formula; symmetry; case; method; remark; result; experimental value
(111)-oriented cubic CeO₂ surface; -; 15.6 Å thick film; PBEsol; -; computed smallest direct gap 2.008 eV; bulk CeO2 (cubic fluorite, Fm-3m): smallest direct gap = 3.27 eV (powder, UV-vis absorption)
NbSi4C5; P3m1; Ta substituting for Nb, 1 in 7; r2SCAN; -; "cell parameter a 3.126 Å; unit cell dimension c 13.14 Å; doped-site bond distance d_avg, averaged over the 4 nearest neighbours 2.065 Å; atomic volume change ΔΩ/Ω_0 0.003 %"; -
tungsten titanium molybdenum sulfide (W₂TiMoS₈); P3m1; molybdenum-site bismuth, 1 of 4 replaced; r2SCAN+rVV10+SOC; -; DOS within ~0.4 eV of E_F 0.230 states/eV per atom; -
intermetallic Ta₂TiNi₃Al₁₈; C2; -; r2SCAN+rVV10; doubtful: it includes the strain energy of another functional's geometry; ΔH_f -0.27 eV atom⁻¹; -
Rb2OsO4; I-42m; -; HSE06; -; ΔH_f -1.27 eV atom⁻¹; -
Cu₃AgGe₂S₆; P1; -; PBEsol; -; ΔH_f -0.33 eV atom⁻¹; -
Ba2MgAl7; P-4m2; -; PBEsol; -; DOS within ~0.4 eV of E_F 0.301 states/eV per atom; -
BaSrPBr; R3m; neutral P vacancy, 28-atom cell, from the pure elements; PBEsol; -; formation energy E_f 3.09 eV; -
ordered Mg₀.₅Zn₁.₅LaGa₂; C222; gallium-site tin (site 2 of 3), 1 of 12 replaced; r2SCAN+SOC; -; DOS within ~0.4 eV of E_F 0.304 states/eV per atom; -
(101̄0)-oriented intermetallic Sc₃Ga surface; P6₃/mmc; 10.7 Å thick film; vdW-DF; -; DOS within ~0.2 eV of E_F 1.585 states/eV per atom; -
cesium chromium fluoride (Cs₂CrF₆); -; (110)-oriented film, thickness t ≈ 13 Å; HSE12; -; magnetic moment per atom 0.22 μ_B/atom; -
ordered Sn₀.₅Ge₀.₁Si₀.₄; Cm; -; r2SCAN; -; "cell parameter a 7.396 Å; b-axis length 21.25 Å; unit cell dimension c 4.265 Å"; -
zirconium titanium arsenide (ZrTiAs); I4/mmm; -; HSE06; -; computed energy gap 0.00 eV; -
mercury phosphide (HgP₂); P4₃2₁2; -; r2SCAN; -; "cell parameter a 5.293 Å; unit cell dimension c 19.74 Å"; -
nickel chromium titanium oxide (NiCr₂TiO₆); R3; titanium-site zirconium, 1 of 4 replaced; PBEsol+DMFT; -; "largest paramagnetic-state d-shell local moment at long times 2.911 μB; largest instantaneous d-shell moment m_inst 3.056 μB"; -
(100)-oriented ordered In₀.₆Al₀.₄P₀.₈As₀.₂ surface; C2; 13.6 Å thick film; HSE06; -; computed energy gap 1.04 eV; -
Ca2ZnNSb; P4/mmm; -; v2-sregTM; -; DOS within ~0.4 eV of E_F 0.116 states/eV per atom; -
indium tin telluride (InSn₃Te₄); P4/mmm; -; PBEsol; -; DOS within ~0.4 eV of E_F 0.273 states/eV per atom; -
strontium gold oxide (Sr₄Au₂O); I4/mmm; -; HSE06; -; DOS within ~0.4 eV of E_F 0.326 states/eV per atom; -
intermetallic MnFe₇; Cmmm; -; PBEsol; -; magnetic moment per atom 1.94 μ_B/atom; -
Cu₂HgSiSeTe₃; Cm; mercury-site cadmium, 1 of 4 replaced; HSE06; -; substitution energy -0.64 eV; -
ordered Sc₀.₃₇₅In₀.₃₇₅Ga₀.₂₅N; C2/m; neutral indium vacancy defect (site 1 of 2), 48-atom supercell; r2SCAN+rVV10; -; "total spin magnetic moment of the cell 3 μB; max. atomic spin moment m_s 0.501 μB"; -
ordered Sn₀.₄Si₀.₆; I4̄m2; silicon-site boron (site 1 of 3), 8.33% B doping; GAM; -; computed energy gap between occupied and unoccupied states 0.000 eV; -
magnesium titanium nitride (MgTiN₂); R3̄m; -; PBEsol; -; ΔH_f -1.46 eV atom⁻¹; -